DFT results

compound, space group, case, method, remark, volume [Å³/atom], measured
AlBe, P-6m2, -, MACE-MPA-0 (machine-learned potential), -, 12, -
La5Sn3, P63/mcm, -, MACE-MPA-0 (machine-learned potential), -, 34, -
Zn5S4Se, I-4m2, -, LAK, doubtful: the cell isn't fully relaxed, 21, -
K2Te, Pnma, -, MACE-MPA-0 (machine-learned potential), -, 41, K2Te (Fm-3m): volume 45.15 Å³/atom (diffraction)
FeNiPt, P3m1, -, EAM (force field), -, 12, -
CrGaLa, P21/c, -, DFT-PBE, -, 23, -
Mo2S3Se, P21/m, -, MACE-MPA-0+D3(BJ) (machine-learned potential), -, 18, -
BiNO2Sr, I4/mcm, at 2.5 GPa, PET-OMAD-S (machine-learned potential), -, 14, -
Ag2ClH2P, Amm2, at 6 GPa, DFT (LDA), -, 12, -
Cu3SeTe2, P-6m2, -, SevenNet-l3i5 (machine-learned potential), -, 24, -
CdH2O2, P-3m1, +1.5% uniaxial strain along [11-20], rev-vdW-DF2, -, 10, unstrained CdH2O2 (Cm): volume 9.85 Å³/atom (diffraction)
2H-Ge, -, +0.8% uniaxial strain along [11-20], DFT-PBE, -, 24, "unstrained Ge (Fd-3m): volume 22.64 Å³/atom (298 K, diffraction)"